## trigonal ordered Mg0.5Zn0.5O [P3m1], neutral Zn vacancy defect (Vac(Zn)), supercell size: 36 atoms, reference: pure elements
PBEsol results
defect formation energy: 5.86 eV

## (11-20)-oriented rhombohedral BeP2Si surface [R3m], 10.8 Å thick film
PET-OMat-S (machine-learned potential) results
surface energy: 0.93 J/m²

## Ba2BiSbO4Cl2 [Amm2], neutral Cl vacancy (21-fold site), 30-atom cell, from the pure elements
r2SCAN+D4 results
defect formation energy: 4.75 eV

## tetragonal tantalum(IV) carbide [I4/mmm]
PET-OMat-S (machine-learned potential) results
volume: 11.2 Å³ per atom
expt.: TaC (Fm-3m): volume 11.04 Å³/atom (diffraction)

## orthorhombic intermetallic Fe6Co5Ni [Pmmm], neutral Co vacancy defect (Vac(Co)) (site 2 of 3), supercell size: 24 atoms, reference: pure elements
PBE results
defect formation energy: 1.49 eV

## monoclinic tin germanide (SnGe2) [C2/m]
PBE+D3(BJ) results
density of states within about 0.2 eV of the Fermi level: 0.042 states/eV per atom

## GeSi5N8 [I-4], C substituting for N (next to 1 Ge and 2 Si), 1 in 16
PBE0@PBE results
calculated gap between filled and empty levels: 2.985 eV
net spin moment of the cell: 1 μB
largest spin moment on one atom: 0.229 μB

## AlB5N6 [Cm]
GLLB-SC results
calculated widest gap near the Fermi level: 4.536 eV
calculated gap between filled and empty levels: 4.536 eV

## lithium iodide, thin film exposing the (110) face, approximately 11 Å thick, with H on the outermost I sites
PBEsol results
ionization potential: 4.13 eV

## triclinic BC5Hf3Ta3 [P1], O-on-C substitution (O(C)) (site 1 of 5), 1-in-15 replacement
PBEsol results
lattice constant a: 3.209 Å
lattice constant b: 6.431 Å
lattice constant c: 7.175 Å
mean distance from the doped site to its 6 nearest neighbours: 2.335 Å
change in volume per atom: 0.093 %

## (001)-oriented orthorhombic intermetallic ThPd surface [Pnma], 5.8 Å thick film
r2SCAN+SOC results
work function: 2.96 eV

## monoclinic ordered W0.5Mo0.5Te2 [Cm], atomically thin sheet, 1-layer
r2SCAN+D3(BJ) results
ionization potential: 4.94 eV

## monoclinic ordered NiGe0.5Si0.5 [P21]
MACE-MPA-0 (machine-learned potential) results
bulk modulus: 156 GPa

## (010)-oriented monoclinic ordered Mg0.25Cd0.75S surface [P21/m], 9.5 Å thick film
PBEsol results
surface energy: 0.81 J/m²

## low cristobalite (silicon(IV) oxide), neutral O self-interstitial (O(i)), 24-atom cell, O-rich growth conditions
PBE results
defect formation energy: 1.88 eV

## matlockite-type BaFCl [P4/nmm]
GLLB-SC results
mean electron mass: 0.58 electron masses